Computed values

| compound | symmetry | system | method | remark | mean atomic volume [A^3/atom] | observed |
|---|---|---|---|---|---|---|
| Cu$_3$AgRh$_2$ | P4/mmm | - | SevenNet-l3i5 (machine-learned potential) | doubtful: it relaxed to a cell whose proportions differ from the given one's by over 8% | 13.8 | - |
| ScIn2AlN4 | C2/m | - | PET-OMat-S (machine-learned potential) | - | 11.5 | - |
| MgNi2In | P63/mmc | - | PBEsol | - | 14.9 | - |
| Ti$_2$GeN | P6$_3$/mmc | - | optB88-vdW | - | 13.1 | - |
| SbGa3N2As2 | P3m1 | - | r2SCAN | - | 17.2 | - |
| InAlMo2O8 | P-3m1 | -0.5% biaxial strain in the (0001) plane | r2SCAN | - | 16.1 | - |
| B$_2$AsSb | P$\bar{4}$m2 | -1.5% strain applied along the [001] axis | PBEsol | - | 15.6 | - |
| WPt3 | I4/mmm | at 5 GPa | MACE-MPA-0 (machine-learned potential) | - | 15.3 | - |
| VTiC | Cm | - | r2SCAN | - | 11.8 | - |
| Ir3Ru | Pm-3m | - | rSCAN | - | 14.0 | - |
| Mo$_2$Ti$_3$ | R$\bar{3}$m | - | r2SCAN | - | 16.2 | - |
| CdAgSeF | P4/nmm | - | SevenNet-0 (machine-learned potential) | - | 18.3 | - |
| HfZr2Se3Te3 | P3m1 | at 1.5 GPa | HSE06+D3(BJ) | - | 24.9 | - |
| pyrite-type NiS$_2$ | - | - | PET-OMAD-S (machine-learned potential) | - | 14.0 | volume = 15.24 Å³/atom (135 K, diffraction) |
| KScS2 | R-3m | - | WC | - | 22.4 | volume = 22.76 Å³/atom (292 K, diffraction) |
| ZnH2CdO2Cl2 | P3m1 | - | PBEsol | - | 13.6 | - |